First-principles data

| crystal | symmetry | case | theory | remark | result | expt. |
|---|---|---|---|---|---|---|
| ordered Cd₀.₅Zn₀.₅Te | P3m1, #156 | - | PBE | - | lowest zone-centre optic mode frequency (negative when imaginary) 20.77 cm^-1 | - |
| Pt₃In₃Sn₂ | Pm, #6 | - | PET-OMat-S (machine-learned potential) | - | cell volume per atom 21.7 Å3/atom | - |
| α-GeTe | R3m | +3% biaxial strain in the (0001) plane | WC | - | cell volume per atom 28.0 Å3/atom | unstrained GeTe (Fm-3m): volume = 26.81 Å³/atom (diffraction) |
| rock-salt silver monochloride | Fm3̄m, #225 | - | PBE+D3 | - | cell volume per atom 21.0 Å3/atom | volume = 21.33 Å³/atom (diffraction) |
| NaCl-type yttrium monoantimonide | - | at a pressure of 2 GPa | LAK | - | cell volume per atom 30.1 Å3/atom | YSb (Fm-3m) at ambient pressure: volume = 29.28 Å³/atom (diffraction) |
| Li₂AgAl | F4̄3m, #216 | - | r2SCAN | - | lowest zone-centre optic mode frequency (negative when imaginary) 177.0 cm^-1 | - |
| CsPbI₂Br perovskite | P4/mmm, #123 | - | r2SCAN | - | heat of formation -1.40 eV atom⁻¹ | - |
| In5P2As3 | Imm2 | - | PET-MAD-S 1.6+D3(BJ) (machine-learned potential) | - | heat of formation -0.36 eV atom⁻¹ | - |
| CrCdSTe | P3m1, #156 | - | SevenNet-l3i5 (machine-learned potential) | doubtful: it relaxed to a cell whose proportions differ from the given one's by over 8% | cell volume per atom 22.0 Å3/atom | - |
| NaGaS2 | P-6m2 | on the lattice of InGaS2 | HSE03 | - | computed bandgap 0.00 eV | - |
| CoPd₃Ni₂Si₃ | I4̄m2, #119 | at a pressure of 12 GPa | PBEsol | - | cell volume per atom 13.2 Å3/atom | - |
| Ba₄CrO₆ | R3̄c, #167 | - | PBE+U | - | cell volume per atom 17.6 Å3/atom | - |
| BaSrSnTiO6 | Pmmm | - | LAK | doubtful: it includes the strain energy of another functional's geometry | heat of formation -3.00 eV atom⁻¹ | - |
| Nb₂RuCu | P4/mmm, #123 | - | r2SCAN | - | cell volume per atom 15.4 Å3/atom | - |
| WSeTe | P6₃mc, #186 | - | r2SCAN+rVV10 | - | calculated density 9.355 g/cm3; mean nearest-neighbour (NN) spacing 2.605 angstrom; a 3.422 angstrom; unit-cell parameter c 13.67 angstrom; average W-site bond length (6 nearest neighbors) 2.633 angstrom | - |
| CsSrI₃ (cesium strontium iodide) | Pm3̄m, #221 | - | PBE | - | VRH Poisson's ratio 0.298; longitudinal acoustic velocity (polycrystalline average) 2.393 km s⁻¹; polycrystalline transverse sound velocity 1.283 km s⁻¹; Debye temperature Θ_D from the average sound velocity 112.8 K | - |
| GeSi₄C | Imm2, #44 | - | LDA | - | a 3.564 angstrom; lattice parameter b 3.630 angstrom; unit-cell parameter c 15.47 angstrom; calculated density 3.267 g/cm3; mean nearest-neighbour (NN) spacing 2.166 angstrom | - |
| HgTe (mercury(II) telluride) | P6₃/mmc, #194 | - | MACE-MPA-0 (machine-learned potential) | - | cell volume per atom 29.8 Å3/atom | HgTe (F-43m): volume = 33.85 Å³/atom (diffraction) |
| Tl₂CoGaF₇ | Imma, #74 | - | PBE+U | - | a 7.763 angstrom; lattice parameter b 10.77 angstrom; unit-cell parameter c 8.412 angstrom | - |
| ordered InP₀.₂As₀.₈ | R3m, #160 | - | PBE | doubtful: it includes the strain energy of another functional's geometry | heat of formation -0.21 eV atom⁻¹ | - |
| SnSb | Pmna | -3% biaxial strain in the (001) plane, other dimensions held | PBE | doubtful: the k-mesh, or the interpolation on it, may be too coarse | electronic DOS in a window of about ±0.2 eV centered on the Fermi energy 0.538 states/eV per atom | - |
| Sr₂CrMoO₈ | I4̄m2, #119 | - | r2SCAN | doubtful | harmonic mean of the directional hole effective masses 7.636 m0 | - |
| TiW | Cmmm, #65 | - | LDA | - | electronic DOS in a window of about ±0.2 eV centered on the Fermi energy 1.421 states/eV per atom; Fermi velocity averaged over the Fermi surface 4.015 10⁵ m/s | - |
| KNaCr₂Se₄ | C2/m, #12 | AFM, alternating (100) planes | vdW-DF-cx | - | magnetic moment 0.00 μ_B/atom | - |